Q: What does HSEsol+SOC give for Cs3KCu3Ag (space group Pmm2) (remark: doubtful: it relaxed to a cell whose proportions differ from the given one's by over 8%)?
A: The volume is 38.1 Å³ per atom.

Task: estimate the HSE03 result for LuTlS2 (space group R-3m) (on the lattice of LaTlS2).
Answer: calculated smallest direct gap 2.284 eV

Task: estimate the DFT-PBEsol result for TiTa7 (space group P4/mmm) (on the lattice of TiMo7).
Answer: lowest optical phonon at the zone centre (negative if imaginary) 100.0 cm⁻¹

Task: estimate the DFT-HSE06 result for Pb3GeO8 (space group R-3).
Answer: formation energy -0.86 eV per atom

Q: What does SevenNet-0 (machine-learned potential) give for MgLaAgSiGe (space group C2221)?
A: The volume is 21.1 Å³ per atom.

Q: What does DFT-HSE06 give for SiO2 (space group P6_322)?
A: The calculated smallest direct gap is 7.354 eV.
When SiO2 (P42/mnm) is measured, the optical gap is 8.75 eV (single crystal, 290 K, optical absorption threshold).

Q: What does DFT-r2SCAN give for InGa2Al2P5 (space group I-4m2)?
A: The volume is 21.4 Å³ per atom.

Q: What does DFT-r2SCAN give for HfRu2In (space group Fm-3m)?
A: The lattice constant a is 6.422 Å, the density is 12.42 g/cm³ and the mean distance to the nearest neighbour is 2.781 Å.

Q: What does DFT-r2SCAN give for Hf2SnSe4Te2 (space group P3m1) (on the lattice of Hf2TiSe4Te2)?
A: The density of states within about 0.2 eV of the Fermi level is 0.182 states/eV per atom.

Task: estimate the B1WC result for ordered In0.5Al0.5S (space group Cc).
Answer: calculated smallest direct gap 2.066 eV

Task: estimate the DFT-HSE06 result for beta-BeO (+2.4% biaxial strain in the (001) plane).
Answer: calculated smallest direct gap 8.772 eV
When unstrained BeO (wurtzite, P63mc) is measured, the band gap is 10.6 eV.

Q: What does PET-MAD-S 1.6 (machine-learned potential) give for CdThF6 (space group Fm-3m)?
A: The volume is 22.1 Å³ per atom.

Q: What does LAK give for Sr2Pb2Ge2Sb3As (space group Cm) (remark: doubtful: it includes the strain energy of another functional's geometry)?
A: The energy of mixing from Sr2Ge4Sb3As and Sr2Pb4Sb3As in the Cm structure is 34.83 meV/atom.

Q: What does sX-LDA give for Ra2TeF2 (space group I4/mmm)?
A: The calculated band gap is 2.86 eV.

Q: What does DFT-r2SCAN give for AgGaI4 (space group I-4) (at 3 GPa)?
A: The lowest optical phonon at the zone centre (negative if imaginary) is 38.44 cm⁻¹, the mean electronic relative permittivity is 4.882, the long-wavelength refractive index (mean over directions) is 2.209 and the birefringence (extraordinary less ordinary index) is 0.025.

Task: estimate the DFT-PBEsol result for Ba2HfS2Se2 (space group I4/mmm) (+2.4% biaxial strain in the (001) plane, other dimensions held).
Answer: energy relative to the unstrained cell 14.62 meV/atom and mean in-plane stress, positive in tension 3.346 GPa